First-principles data

Formula & Symmetry & System & Method & Remark & Calculated bandgap [eV] & measured \\
\hline
MnNi2 & P21/m & uniaxial strain ∥ [100]: +3%, transverse dimensions constant & PBEsol+DMFT & - & 0.0 & - \\
InAlP2 & P3m1 & - & evGW0@r²SCAN & - & 2.4 & Al0.5In0.5P (alloy, F-43m): smallest direct gap 2.61 eV (film, 6e+17 carriers per cm³, p-type cladding layer in laser structure, photoreflectance) \\
InAl2C & P63/mmc & P = 4 GPa & PBEsol & - & 0.0 & - \\
Cu2Sb-type MnAlGe & P4/nmm & - & HSE06 & - & 0.0 & band gap 0 eV (metallic, no gap) \\
Pd3In2 & P-3m1 & - & AM05 & - & 0.0 & - \\
V2Pt3 & Cmcm & - & HSE03 & - & 0.0 & - \\
VWSe3Te & C2/m & - & HSE06 & - & 0.0 & - \\
CuMn2InS4 & I-42m & using the CuMn2InSe4 cell parameters & MS-PBEl & - & 1.0 & - \\
Sr2Au4AgSn3 & P-4m2 & (001)-plane biaxial strain: +2%, cell clamped out of plane & HSE06 & - & 0.0 & - \\
TiNb4Mo5 & P4/mmm & - & HSE06 & - & 0.0 & - \\
WTi2Al3 & Amm2 & +2.4% uniaxial strain along [001] & LDA & - & 0.0 & - \\
Au2InPd7Sn2 & Cm & - & HSE06 & - & 0.0 & - \\
HfReSe3Te & Pm & - & HSE06 & - & 0.0 & - \\
SiO2 & P6322 & - & r²SCAN+rVV10 & - & 6.0 & SiO2 (quartz, P3121): band gap 9.0 eV (approximate) \\
CaB2Se4 & I4/m & using the CaB2S4 cell parameters & HSE06 & - & 2.4 & - \\
HgSe & I-43m & - & HSE06 & doubtful & 0.3 & HgSe (F-43m): band gap 0.0 eV (zero-gap material) \\
YPt2B2C & I4/mmm & uniaxial strain ε = -2% along [001] & rev-vdW-DF2 & - & 0.0 & unstrained YPt2B2C (LuNi2B2C type, I4/mmm): band gap 0 eV (a metal, no gap) \\
CaIrPb2 & Cmcm & biaxial ε∥ = +2%, (001) plane & HSE06 & - & 0.0 & - \\
famatinite-type Cu3SbSe4 & - & biaxial ε∥ = -1.5%, (110) plane & LDA & - & 0.0 & unstrained Cu3SbSe4 (I-42m): band gap 0.31 eV (298 K) \\
Li2PtH6 & Fm-3m & uniaxial strain ∥ [110]: +2%, transverse dimensions constant & HSE06 & - & 3.9 & - \\
K2TaBr6 & Fm-3m & (001)-plane biaxial strain: +1.5%, cell clamped out of plane & LDA & - & 0.0 & - \\
InGaAsSb & P4/mmm & - & PBEsol+SOC & - & 0.0 & - \\
Sn4Pb2STe5 & P3m1 & uniaxial strain ∥ [11-20]: +3%, transverse dimensions constant & PBE0 & doubtful: the cells may differ in a second way, such as a distortion that only some of them made, so their differences needn't come from the stated change & 1.1 & - \\
TbPt4Au & F-43m & - & PBEsol+SOC & - & 0.0 & - \\
Be3CdHg3S7 & R3m & uniaxial strain ε = +1% along [0001] & HSE06 & - & 1.1 & - \\
S & Cmcm & P = 4.5 GPa & HSEsol & - & 1.4 & S (Fddd) at ambient pressure: band gap 2.65 eV (298 K) \\
PdCd & Pm-3m & - & LDA & - & 0.0 & - \\
PbSn2HgSe4 & P2/m & - & SCAN & - & 0.0 & - \\
stannite Cu2CdSnS4 & - & - & r²SCANh & - & 1.0 & band gap 1.39 eV (tetragonal) \\
NaAgGa2S4 & I-42m & - & PBEsol & - & 1.1 & - \\
Pb5ZnSe6 & C2/m & - & HSE06 & - & 1.1 & - \\
C5H10N2O6 & P21 & P = 4 GPa & r²SCAN+D3(BJ) & - & 5.3 & - \\